We ran GGA-PBEsol on Hf2AlKO6 (#123) and found that its volume is 13.0 Å³/atom.
We ran GGA-PBE on PtCuAl2 (P2/m) and found that its volume is 14.4 Å³/atom.
We ran WC+SOC on NbP (P-6m2) (-2.25% biaxial strain in the (10-10) plane, other dimensions held) and found that its density of states within about 0.2 eV of the Fermi level is 0.317 states/eV per atom and its mean Fermi velocity is 3.277 10⁵ m/s.
We ran GGA-PBEsol on SnGe2Si3N8 (#6) and found that its volume is 12.0 Å³/atom.
When NiHfGe (#216) is calculated with GGA-PBEsol (remark: without LO-TO splitting), the top optical phonon is 251 cm-1.
When Fe5Rh4Cu (P4/m) is calculated with GGA-PBE, the energy of formation is 0.00 eV/atom.
When CrCoO4 (#63) is calculated with GGA-PBE, the spin polarisation near the Fermi level is -86.13 % and the largest spin moment on one atom is 2.428 μB.
When WTiSi4 (#38) ((001) biaxial strain, ε_∥ = -3.6%, ε_⊥ = 0) is calculated with r²SCAN, the calculated band gap is 0.00 eV.
We ran r²SCAN on Ti8Al4CN3 (P-3m1) (+1% biaxial strain in the (0001) plane) and found that its density of states within about 0.4 eV of the Fermi level is 0.427 states/eV per atom, its energy relative to the unstrained cell is 2.601 meV/atom and its mean in-plane stress, positive in tension is 3.249 GPa.
When B6N5P (#8) is calculated with r²SCAN, the calculated band gap is 1.66 eV.
When Ga5P3Sb2 (#160) is calculated with PET-OMat-S (machine-learned potential), the lowest optical phonon at the zone centre (negative if imaginary) is 35.21 cm⁻¹.
When Ni2Co3AgAl6 (P-3m1) is calculated with PET-OMat-S (machine-learned potential), the elastic constant C44 is 52.26 GPa, the Poisson's ratio (Hill average) is 0.331, the longitudinal speed of sound in a polycrystal is 5.961 km/s, the transverse speed of sound in a polycrystal is 2.998 km/s and the elastic Debye temperature is 430.4 K.
When Ga5Sb4Bi (#119) (at the lattice parameters of In5Sb4Bi) is calculated with PET-OMAD-S (machine-learned potential) (remark: without LO-TO splitting), the top optical phonon is 174 cm-1.
When KLaZr2O6 (P4/mmm) is calculated with AM05, the mean electron mass is 0.58 m_e.
We ran r²SCAN on SnCd3S2Te2 (#123) (0.5 GPa) and found that its change in volume is -0.880 %.
We ran MACE-MPA-0 (machine-learned potential) on ZnS (#194) and found that its shear modulus (Hill average) is 16.54 GPa, its Young's modulus (Hill average) is 46.83 GPa and its energy relative to the P63mc (form 1) structure is 319.4 meV/atom. Experimentally, ZnS (cubic, F-43m) has a shear modulus of 33 GPa (293 K, polycrystal average from single-crystal data). Experimentally, ZnS (zincblende, F-43m) has a Young's modulus of 75 GPa.
When GeBiGaS4 (#119) (0.5 GPa) is calculated with GGA-PBE (remark: doubtful), the density of states within about 0.2 eV of the Fermi level is 0.099 states/eV per atom.
We ran GGA-PBEsol on SnSiO4 (#9) and found that its mean electron mass is 0.72 m_e.
We ran r²SCAN on CoAg4Li2O4 (#137) and found that its largest spin moment on one atom is 2.690 μB.
When tetragonal TiH2 is calculated with r²SCAN, the volume is 7.1 Å³/atom. When it is measured, the volume is 7.25 Å³/atom (diffraction).
When rhombohedral GeTe is calculated with MACE-MPA-0 (machine-learned potential), the volume is 28.6 Å³/atom. Measurements on GeTe (Fm-3m) find a volume of 27.27 Å³/atom (diffraction).
We ran GGA-PBEsol on sulvanite-type TaCu3S4 and found that its volume is 20.1 Å³/atom.
We ran PBE+D3(BJ) on PtHfS4 (#10) ((100)-plane biaxial strain: -1%) and found that its longest distance from S to its first shell of neighbours is 2.534 Å and its strain normal to the (100) plane is 0.871 %.
We ran HSE06@PBE on WSTe (#160) and found that its calculated smallest direct gap is 1.976 eV.